First-principles data

| compound | space group | case | theory | result | experiment |
|---|---|---|---|---|---|
| Y2Sc4InN7 | Cm, No. 8 | -2.25% uniaxial strain parallel to [100] | LDA | a-axis length 13.82 Å; b 3.261 Å; lattice constant c 7.942 Å; ρ_calc 5.700 g/cm^3; ⟨dNN⟩ 2.207 Å; shortest center-to-vertex distance in the Sc coordination polyhedron 2.157 Å | - |
| SmTiFe5Co6 | Imm2 | - | PBE | a-axis length 4.670 Å; b 8.501 Å; lattice constant c 8.426 Å | - |
| GaAlNP | R3m | at 10 GPa | PBE | a-axis length 3.436 Å; lattice constant c 17.21 Å; ρ_calc 4.012 g/cm^3; ⟨dNN⟩ 2.003 Å; shortest center-to-vertex distance in the Ga coordination polyhedron 2.062 Å; longest Ga bond length in the first coordination shell 2.291 Å | - |
| ZrPtS2Se2 | - | sheet | PBE | a-axis length 3.688 Å; b 6.094 Å; ⟨dNN⟩ 2.478 Å; height difference Δz between the highest and lowest atoms 3.251 Å; shortest center-to-vertex distance in the Zr coordination polyhedron 2.459 Å; longest Zr bond length in the first coordination shell 2.841 Å | - |
| NiAgCu4 | Pm, No. 6 | - | PBEsol | a-axis length 4.413 Å; b 2.624 Å; lattice constant c 6.277 Å; ρ_calc 9.622 g/cm^3; ⟨dNN⟩ 2.494 Å; β angle of the conventional unit cell 92.28 degrees | - |
| Ba2CeWS6 | P4/mmm, No. 123 | - | PBEsol | a-axis length 4.991 Å; lattice constant c 9.984 Å; ρ_calc 5.281 g/cm^3; ⟨dNN⟩ 2.650 Å | - |
| Sn3Ge3Si2 | P3m1 | at 6 GPa | PBE | a-axis length 4.078 Å; lattice constant c 13.70 Å; ρ_calc 5.304 g/cm^3; ⟨dNN⟩ 2.485 Å; shortest center-to-vertex distance in the Sn coordination polyhedron 2.547 Å; longest Sn bond length in the first coordination shell 2.743 Å | - |
| Sn3MgO4 | Amm2, No. 38 | (001)-plane biaxial strain: -0.8% | PBE+D3(BJ) | a-axis length 3.875 Å; b 7.487 Å; lattice constant c 9.456 Å; ρ_calc 5.381 g/cm^3; ⟨dNN⟩ 2.103 Å; shortest center-to-vertex distance in the O coordination polyhedron 1.991 Å | - |
| TaW2Mo3N6 | P3m1, No. 156 | (11-20)-plane biaxial strain: +0.75% | PBEsol | a-axis length 2.962 Å; lattice constant c 18.85 Å; ρ_calc 10.77 g/cm^3; ⟨dNN⟩ 1.980 Å; shortest center-to-vertex distance in the Mo coordination polyhedron 1.957 Å; longest Mo bond length in the first coordination shell 2.057 Å | - |
| CsPbIBr2 (cesium lead iodide dibromide) | P4/mmm, No. 123 | - | r2SCAN | a-axis length 5.942 Å; lattice constant c 6.350 Å; ρ_calc 4.642 g/cm^3; ⟨dNN⟩ 3.258 Å | - |
| CoVCrO4 | Imma, No. 74 | - | PBE+U | a-axis length 6.002 Å; b 6.021 Å; lattice constant c 8.539 Å | - |
| Sc6InN7 | R-3m, No. 166 | - | PBEsol | a-axis length 3.183 Å; lattice constant c 54.26 Å; ρ_calc 5.051 g/cm^3; ⟨dNN⟩ 2.239 Å | - |
| Ba2InNbO6 (barium indium niobate) | P4/mmm, No. 123 | P = 3 GPa | PBE | a-axis length 4.144 Å; lattice constant c 8.438 Å; ρ_calc 6.628 g/cm^3; ⟨dNN⟩ 2.185 Å; shortest center-to-vertex distance in the In coordination polyhedron 2.072 Å; longest In bond length in the first coordination shell 2.291 Å | - |
| Ti2NbC2N | I4mm, No. 107 | - | PBEsol | a-axis length 3.062 Å; lattice constant c 12.96 Å; ρ_calc 6.195 g/cm^3; ⟨dNN⟩ 2.116 Å; shortest center-to-vertex distance in the N coordination polyhedron 2.095 Å; longest N bond length in the first coordination shell 2.211 Å | - |
| RbKCo2O4 | P-1, No. 2 | - | PBE+U | a-axis length 6.358 Å; b 6.806 Å; lattice constant c 7.267 Å | - |
| RuNiGe4 | R-3m, No. 166 | - | PBEsol | a-axis length 4.053 Å; lattice constant c 20.12 Å; ρ_calc 7.835 g/cm^3; ⟨dNN⟩ 2.467 Å; shortest center-to-vertex distance in the Ni coordination polyhedron 2.445 Å; longest Ni bond length in the first coordination shell 2.477 Å | - |
| kappa-Co3AlC | Pm-3m | - | r2SCAN | a-axis length 3.689 Å; ρ_calc 7.137 g/cm^3; ⟨dNN⟩ 1.997 Å | - |
| HfTiCl8 | P2 | - | PBE+D3(BJ) | a-axis length 6.050 Å; b 7.315 Å; lattice constant c 6.218 Å; ρ_calc 3.236 g/cm^3; ⟨dNN⟩ 2.317 Å; β angle of the conventional unit cell 108.0 degrees | - |
| delta′-dititanium nitride | - | (001)-plane biaxial strain: +1.5% | PBE | a-axis length 4.211 Å; lattice constant c 8.792 Å; ρ_calc 4.676 g/cm^3; ⟨dNN⟩ 2.040 Å; shortest center-to-vertex distance in the Ti coordination polyhedron 2.040 Å; longest Ti bond length in the first coordination shell 2.111 Å | unstrained Ti2N (I41/amd): a = 4.149, c = 8.786 Å (powder neutron diffraction); unstrained Ti2N (P42/mnm): density = 4.913 g/cm³ (X-ray density) |
| Pb2SSe | P4/mmm, No. 123 | (001)-plane biaxial strain: -1.2% | PBE | a-axis length 4.275 Å; lattice constant c 6.133 Å; ρ_calc 7.785 g/cm^3; ⟨dNN⟩ 3.023 Å; shortest center-to-vertex distance in the Pb coordination polyhedron 3.023 Å; longest Pb bond length in the first coordination shell 3.066 Å | - |
| Sr2TiNbO6 | Fm-3m | - | PBEsol | a-axis length 7.913 Å; ρ_calc 5.522 g/cm^3; ⟨dNN⟩ 2.134 Å; shortest center-to-vertex distance in the Nb coordination polyhedron 1.992 Å; longest Nb bond length in the first coordination shell 1.992 Å | - |
| InGaZnO4 (indium gallium zinc oxide) | R3m, No. 160 | -3% uniaxial strain parallel to [0001] | PBEsol | a-axis length 3.352 Å; lattice constant c 25.03 Å; ρ_calc 6.420 g/cm^3; ⟨dNN⟩ 1.971 Å; shortest center-to-vertex distance in the O coordination polyhedron 1.915 Å; longest O bond length in the first coordination shell 2.196 Å | InGaZnO4 (R-3m): density = 6.1 g/cm³ (single crystal, epitaxial film, X-ray reflectivity) |
| Cu4InGa3O8 | P-3m1, No. 164 | (0001)-plane biaxial strain: -3% | PBE | a-axis length 3.010 Å; lattice constant c 23.60 Å; ρ_calc 6.332 g/cm^3; ⟨dNN⟩ 1.915 Å; shortest center-to-vertex distance in the Cu coordination polyhedron 1.866 Å; longest Cu bond length in the first coordination shell 1.874 Å | - |
| HoNiGa | Pnma, No. 62 | - | PBE | a-axis length 6.810 Å; b 4.270 Å; lattice constant c 7.328 Å | a = 6.811, b = 4.275, c = 7.318 Å (diffraction, on the paper's own axes) |
| Y3Si6N11 | P4bm, No. 100 | (110)-plane biaxial strain: -1.5% | PBEsol | a-axis length 9.841 Å; lattice constant c 4.774 Å; ρ_calc 4.234 g/cm^3; ⟨dNN⟩ 1.805 Å; shortest center-to-vertex distance in the Si coordination polyhedron 1.657 Å; longest Si bond length in the first coordination shell 1.742 Å | - |
| KRbAl2Ge2O8 | P3 | +3% biaxial strain in the (0001) plane | PBE | a-axis length 5.535 Å; lattice constant c 9.112 Å; ρ_calc 3.103 g/cm^3; ⟨dNN⟩ 1.964 Å; shortest center-to-vertex distance in the Al coordination polyhedron 1.754 Å; longest Al bond length in the first coordination shell 1.788 Å | - |
| SnCSi6 | P-42m, No. 111 | - | PBE | a-axis length 5.379 Å; lattice constant c 5.256 Å; ρ_calc 3.267 g/cm^3; ⟨dNN⟩ 2.176 Å; shortest center-to-vertex distance in the C coordination polyhedron 2.027 Å; longest C bond length in the first coordination shell 2.027 Å | - |
| HfZrSe4 | P-3m1, No. 164 | (0001)-plane biaxial strain: +1.5% | PBE+D3(BJ) | a-axis length 3.784 Å; lattice constant c 12.04 Å; ρ_calc 6.514 g/cm^3; ⟨dNN⟩ 2.688 Å; shortest center-to-vertex distance in the Zr coordination polyhedron 2.695 Å; longest Zr bond length in the first coordination shell 2.695 Å | - |
| NaLiAs2Se4 | Cm, No. 8 | -2% uniaxial strain parallel to [010] | PBEsol | a-axis length 5.602 Å; b 5.373 Å; lattice constant c 11.81 Å; ρ_calc 4.640 g/cm^3; ⟨dNN⟩ 2.468 Å; shortest center-to-vertex distance in the As coordination polyhedron 2.332 Å | - |
| In2AsN | P-4m2, No. 115 | (001)-plane biaxial strain: -2% | r2SCAN | a-axis length 3.849 Å; lattice constant c 5.682 Å; ρ_calc 6.283 g/cm^3; ⟨dNN⟩ 2.321 Å; shortest center-to-vertex distance in the In coordination polyhedron 2.239 Å; longest In bond length in the first coordination shell 2.239 Å | - |
| Ti3C2Si | P63/mmc | -1.6% biaxial strain in the (0001) plane | PBE | a-axis length 3.025 Å; lattice constant c 17.90 Å; ρ_calc 4.582 g/cm^3; ⟨dNN⟩ 2.197 Å; shortest center-to-vertex distance in the Si coordination polyhedron 2.699 Å; longest Si bond length in the first coordination shell 2.699 Å | unstrained Ti3C2Si (P63/mmc): a = 3.074, c = 17.68 Å (diffraction), density = 4.53 g/cm³ (ceramic) |
| Sr2RuSnO6 | P4/mmm | - | PBEsol | a-axis length 3.950 Å; lattice constant c 8.121 Å; ρ_calc 6.435 g/cm^3; ⟨dNN⟩ 2.143 Å | - |